Calculated properties

## Li$_2$AgHF$_2$ (space group P$\bar{3}$m1)
PBEsol results
elastic constant C11: 101.2 GPa
elastic constant C12: 35.57 GPa
elastic constant C13: 33.53 GPa
elastic constant C33: 130.6 GPa
elastic constant C44: -8.37 GPa

## HfSiO$_4$ (space group P$\bar{3}$m1)
r²SCAN+D3(BJ)-ATM+SOC results
calculated band gap: 4.39 eV
experimental value: HfSiO4 (amorphous): band gap 6.0 eV

## T2-MgAl2C2 (space group P-3m1), -1.2% biaxial strain in the (0001) plane
HSE06@PBE results
calculated band gap: 2.54 eV

## CsTlNb$_2$O$_7$ (space group P4/mmm)
MACE-MPA-0 (machine-learned potential) results
lowest optical phonon at the zone centre (negative if imaginary): -131.3 cm⁻¹

## NiAgCu2 (space group R-3m)
EAM (force field) results
remark: without LO-TO splitting
highest zone-center phonon frequency: 262 cm⁻¹

## wurtzite InAs (space group P63mc), +1% biaxial strain in the (0001) plane
PBEsol results
energy relative to the unstrained cell: 1.724 meV/atom
mean in-plane stress, positive in tension: 1.154 GPa

## ordered Sc$_{0.5}$In$_{0.5}$N (space group R$\bar{3}$m), ε_[0001] = +0.8%, uniaxial
PET-MAD-S 1.6 (machine-learned potential) results
volume: 12.0 Å³ per atom

## MnCl2 (space group P42/nmc), on the lattice of ZnCl2
PBE+D3(BJ) results
calculated band gap: 1.64 eV

## AsI$_3$ (space group R$\bar{3}$), under 1 GPa
rev-vdW-DF2 results
lowest optical phonon at the zone centre (negative if imaginary): 45.78 cm⁻¹

## Pt3Pd3GeSi2 (space group P-62m), +2.4% biaxial strain in the (0001) plane
LAK results
density of states within about 0.2 eV of the Fermi level: 0.176 states/eV per atom

## BO2N, sheet, +0.5% uniaxial strain in its plane, at right angles to a shortest lattice vector
PBEsol results
calculated band gap: 0.27 eV

## Ba$_2$In$_2$O$_5$ (space group I4/mmm)
PBE results
energy relative to the Ima2 structure: 173.8 meV/atom

## ordered PbZr$_{0.5}$Ti$_{0.5}$O$_3$ (space group R3m)
RPBE results
calculated smallest direct gap: 2.844 eV

## Ni3Al2O6 (space group Pnnm)
PBE+U results
lattice constant a: 4.918 Å
lattice constant b: 5.560 Å
lattice constant c: 8.807 Å

## Ti$_4$CoAlN$_2$ (space group P$\bar{6}$m2), [0001] axis strained by +3%, remaining dimensions unchanged
SCAN results
density of states within about 0.2 eV of the Fermi level: 0.775 states/eV per atom

## ordered Ge$_{0.5}$Si$_{0.5}$O$_2$ (space group I$\bar{4}$), biaxially strained by +2.25% in the (001) plane
r2SCAN results
calculated band gap: 5.40 eV

## Pb$_3$ZrO$_5$ (space group I4/mcm), under 3 GPa
SevenNet-l3i5 (machine-learned potential) results
volume: 16.3 Å³ per atom

## Zr$_4$CoHg (space group I422)
MACE-MPA-0 (machine-learned potential) results
remark: without LO-TO splitting
highest zone-center phonon frequency: 193 cm⁻¹

## ordered In$_{0.5}$Ga$_{0.5}$As (space group P3m1), biaxially strained by -0.8% in the (0001) plane
GFN1-xTB (tight binding) results
remark: without LO-TO splitting
highest zone-center phonon frequency: 256 cm⁻¹

## TaNbN2 (space group Imm2), +2% uniaxial strain along [001]
AM05 results
energy relative to the unstrained cell: 6.984 meV/atom
uniaxial stress, positive in tension: 10.74 GPa

## Y2ScInN4 (space group I-4m2), +4.5% biaxial strain in the (001) plane, other dimensions held
PBE results
hole mass (harmonic mean over directions): 0.363 m_e
energy relative to the unstrained cell: 54.85 meV/atom
mean in-plane stress, positive in tension: 12.61 GPa

## wurtzite AlN (space group P63mc), -0.5% biaxial strain in the (10-10) plane
MACE-MPA-0 (machine-learned potential) results
volume: 10.6 Å³ per atom
experimental value: unstrained AlN (P63mc): volume 10.43 Å³/atom (diffraction)

## SrAl$_2$ZrO$_6$ (space group R32)
r2SCAN results
remark: doubtful: it includes the strain energy of another functional's geometry
formation energy: -3.34 eV per atom

## beta-Co
RPBE results
remark: doubtful
density of states within about 0.4 eV of the Fermi level: 2.293 states/eV per atom

## PtAuSi$_2$ (space group P2$_1$/m)
PBE results
density: 10.86 g/cm³
mean distance to the nearest neighbour: 2.405 Å
lattice constant a: 5.808 Å
lattice constant b: 3.669 Å
lattice constant c: 6.436 Å
β of the conventional cell: 91.19 °

## Sr$_3$Ti$_2$RuO$_9$ (space group P4/mmm)
r2SCAN results
volume: 12.0 Å³ per atom

## wurtzite InP (space group P6$_3$mc)
PBE0@PBE results
calculated band gap: 2.26 eV
experimental value: InP (P63mc): band gap 1.42 eV (nanostructure, 300 K, photoluminescence)

## ordered In$_{0.4}$Ga$_{0.4}$Al$_{0.2}$P (space group C2), C2 site ordering
PBEsol results
remark: doubtful: it relaxed to a cell whose proportions differ from the given one's by over 8%
mean electron effective mass: 0.15 electron masses

## bcc Al
r²SCAN+D3(BJ) results
density of states within about 0.2 eV of the Fermi level: 0.380 states/eV per atom
mean Fermi velocity: 16.72 10⁵ m/s

## LaScO$_3$ (space group P3m1)
PBE results
hole mass (harmonic mean over directions): 1.898 m_e

## CdZn3SSe3 (space group R3m)
LDA results
remark: doubtful
static dielectric constant: 10.2

## BaMn2As2 (space group I4/mmm), spins ferromagnetic
PBE results
volume: 20.5 Å³ per atom